Computed values

We ran PBE+U on BaEr2FeO5 (space group I4/mcm) and found that its cell volume per atom is 13.8 Å³/atom.
We ran r2SCAN+D3(BJ) on cuprous bromide-IV ((001)-plane biaxial strain: +1.5%) and found that its cell volume per atom is 21.4 Å³/atom. When unstrained CuBr (F-43m) is measured, the volume is 23.09 Å³/atom (diffraction).